DFT results

Sc₂Ba₃O₅I₂ (I4/mmm, No. 139) | an optimally tuned hybrid with spin-orbit coupling | calculated band gap 5.99 eV
Pb(AsF6)F3 (P-1) | hybrid DFT (HSE06) | calculated band gap 3.08 eV
wurtzite magnesium selenide | hybrid DFT (HSE06) | calculated band gap 3.64 eV; vs observed: MgSe (zinc blende, F-43m): band gap 4.05 eV (300 K)
Er₂LiNS₂ (P-3m1, No. 164) | hybrid DFT (HSE06) (remark: 4f levels left out) | calculated band gap 1.75 eV
MgPoO₃ (Pnma, No. 62) | G0W0 with spin-orbit coupling | calculated band gap 3.93 eV
LaNiGe3 (I4mm) | DFT (r2SCAN) | calculated band gap 0.00 eV
PbHfO₃ (lead hafnate) (R3c, No. 161), start: r²SCAN | GW (G0W0@r2SCAN) | calculated band gap 4.49 eV; vs observed: PbHfO3 (perovskite, Pbam): band gap 3.4 eV (optical measurement)
Ga₂O₃ (gallium oxide) (I4/mmm, No. 139) | hybrid DFT (HSE06) | calculated band gap 2.51 eV; vs observed: Ga2O3 (β, monoclinic): band gap 4.8 eV (approximate)
NaSi₃BO₈ (P-1, No. 2) | DD-r2SCANH | calculated band gap 9.78 eV
BiLiO₂ (R-3m, No. 166) | hybrid DFT (HSE06) | calculated band gap 2.98 eV
NbCsB₂O₆ (Pmn2₁, No. 31) | hybrid DFT (HSE06) | calculated band gap 4.82 eV
BiCa₂TlO₆ (R3, No. 146) | DFT (r2SCAN) | calculated band gap 1.20 eV
Ba₂AsI (R-3m, No. 166) | hybrid DFT (HSE06) | calculated band gap 1.81 eV
TiLi₅N₃ (C2/m, No. 12) | hybrid DFT (HSE06) | calculated band gap 2.74 eV
Hg₃Te₂Cl₂ (I2₁3, No. 199) | hybrid DFT (HSE06) | calculated band gap 2.78 eV; vs observed: band gap 2.6 eV
SnMg₂PbO₆ (R-3, No. 148) | r2SCAN+rVV10 | calculated band gap 2.19 eV